Simulation summary

* F5O7V6 [C2]: DFT (PBEsol) net magnetization 0.6 μ_B/atom
* GdGe3Pt [Cmmm]: PBE+U net magnetization 0.0 μ_B/atom
* Lu2IrNi [Fm-3m], on the lattice of Dy2IrNi: DFT (PBE) net magnetization 0.0 μ_B/atom
* NbS8VW2 [P3m1], +2.25% (0001) biaxial strain, out-of-plane dimension fixed: PBE+D3(BJ) net magnetization 0.1 μ_B/atom
* MoReS3Se [P3m1]: PBE+D3(BJ) net magnetization 0.0 μ_B/atom
* post-perovskite calcium iridate, +0.8% equibiaxial strain in (001): DFT (PBE) net magnetization 0.0 μ_B/atom; vs experimental value: unstrained CaIrO3 (Cmcm): saturation moment per atom 0.008 μB (polycrystal, 5 K, SQUID magnetometry)
* Cr2PTe2, ultrathin sheet: DFT (PBEsol) (remark: not the ground state) net magnetization 0.7 μ_B/atom
* As2NiO6 [P-31m]: DFT (PBE) net magnetization 0.2 μ_B/atom
* SSeV, ultrathin sheet, strained +1% along both in-plane axes: rSCAN net magnetization 0.3 μ_B/atom
* Fe2Ni [P-3m1]: r2SCAN meta-GGA net magnetization 2.1 μ_B/atom
* Ca2FNiO3 [P4/nmm]: PBE+U net magnetization 0.1 μ_B/atom
* VNbO4 [Cmmm], on the lattice of TaNbO4: HSE06 hybrid DFT net magnetization 0.3 μ_B/atom
* CrN2Nb [R-3m]: DFT (PBE) net magnetization 0.5 μ_B/atom
* rhombohedral iron(III) fluoride, -1.5% equibiaxial strain in (0001): DFT (PBE) net magnetization 0.0 μ_B/atom
* Al5Cu3Mn3Zn [P4mm], +1.6% strain along [100], no Poisson relaxation: DFT (PBEsol) net magnetization 0.5 μ_B/atom
* Fe2In3S8Sc [R-3m], +1.5% (0001) biaxial strain, out-of-plane dimension fixed: DFT (PBE) net magnetization 0.6 μ_B/atom
* CaMnGe2O6 [C2/c]: r2SCAN meta-GGA net magnetization 0.0 μ_B/atom
* CuSn3O4, sheet, +1.5% uniaxial strain in its plane, at right angles to a shortest lattice vector: DFT (PBEsol) (remark: doubtful) net magnetization 0.1 μ_B/atom
* F6FeMgNa [P-31c]: r2SCAN meta-GGA net magnetization 0.0 μ_B/atom
* Sr2HfRuO6 [I4/m], +2% biaxial strain in the (100) plane: RPBE net magnetization 0.2 μ_B/atom
* FeNi3 [R-3m]: DFT (PBEsol) net magnetization 1.1 μ_B/atom; vs experimental value: Fe0.25Ni0.75 (Pm-3m): saturation moment per atom 1.22 μB (single crystal, 300 K, atomically ordered, volume magnetization)
* La2NiO4 [Fmmm], +2.25% shear, axes [001] and [110]: r2SCAN meta-GGA net magnetization 0.0 μ_B/atom
* Ca3CrO6Ru [C2/c]: PBE+U net magnetization 0.2 μ_B/atom
* Fe4SnSi3 [R3], +1% uniaxial strain along [0001], other dimensions held: DFT (PBE) net magnetization 0.5 μ_B/atom